Ba2TiSnO6 (P4/mmm), at 8 GPa
functional: PBE+U
calculated band gap Eg: 2.73 eV

TlGaSSe (P-6m2)
functional: GGA-PBE
calculated band gap Eg: 0.00 eV

Ga2AlAs3 (P3m1)
functional: GGA-PBEsol
calculated band gap Eg: 0.62 eV

Pb3ZrTi2O9 (Cm), +1% biaxial strain in the (001) plane
functional: TPSS
calculated band gap Eg: 2.22 eV

ordered Ga0.5In0.5N (Cm), on the lattice of ScInN2
functional: GGA-PBE
remark: doubtful: the gap is so narrow that the bands may be crossed or inverted
calculated band gap Eg: 0.13 eV
measured: Ga0.5In0.5N (alloy, wurtzite, P63mc): band gap = 1.75 eV (film, 295 K, optical absorption)

ordered W0.75Mo0.25O3 (Pmm2)
functional: PBE0@PBE
calculated band gap Eg: 2.61 eV

Ni3B (trinickel boride) (R-3c)
functional: WC
calculated band gap Eg: 0.00 eV
measured: Ni3B (Pnma): band gap = 0 eV (a metal, no gap)

Sn5ZnSe6 (R3)
functional: GGA-PBE
calculated band gap Eg: 0.19 eV

GaAl2InN4 (Pmm2)
functional: HSE06@PBE
calculated band gap Eg: 1.79 eV

Fe2O3 (iron sesquioxide) (R-3c)
functional: revTPSS
calculated band gap Eg: 0.00 eV
measured: Fe2O3 (α): band gap = 2.2 eV (300 K, indirect)

Al3In2GaSe6Te3, two-dimensional crystal
functional: HSE06 hybrid DFT
calculated band gap Eg: 1.26 eV

In4GaAs3Sb2 (Cm), +1.6% biaxial strain in the (010) plane
functional: GGA-PBEsol
calculated band gap Eg: 0.00 eV

Co3Cu3Sn2 (Pmm2), +2.4% uniaxial strain along [100]
functional: GGA-PBE
calculated band gap Eg: 0.00 eV

anti-K2NiF4-type Ca4P2O, on the lattice of Ca4As2O
functional: LDA (VWN)
calculated band gap Eg: 1.24 eV

ordered HgTe0.25Se0.75 (P-43m)
functional: PBEsol+D3
calculated band gap Eg: 0.00 eV

Al5GaN6 (P3m1)
functional: HSE06 hybrid DFT
calculated band gap Eg: 4.85 eV

hexagonal zinc telluride (P6_3mc)
functional: r2SCAN meta-GGA
calculated band gap Eg: 1.89 eV
measured: ZnTe (P63mc): band gap = 2.3 eV (nanostructure, micro-photoluminescence of single nanowires at room temperature)

WSeTe (P-6m2)
functional: rev-vdW-DF2
remark: doubtful
calculated band gap Eg: 0.65 eV

ordered Hf0.5Zr0.5N (P4/mmm), +1.6% biaxial strain in the (001) plane
functional: GGA-PBE
calculated band gap Eg: 0.00 eV

ordered Hg0.5Zn0.5S (P3m1), +2.25% shear strain between [1-100] and [11-20]
functional: HSE06@PBE
calculated band gap Eg: 1.22 eV

LaBi (lanthanum monobismuthide) (Fm-3m)
functional: MS2
calculated band gap Eg: 0.00 eV
measured: band gap = 0 eV (NaCl type, a metal, no gap)

cubic lanthanum aluminum oxide
functional: MS2
calculated band gap Eg: 3.68 eV
measured: LaAlO3 (perovskite, R-3c): band gap = 5.6 eV

In4Al4As3Sb5 (Pmm2)
functional: GGA-PBEsol
calculated band gap Eg: 0.22 eV

W3S5Se (Cm), +3% biaxial strain in the (001) plane
functional: HSE06@PBE
calculated band gap Eg: 1.04 eV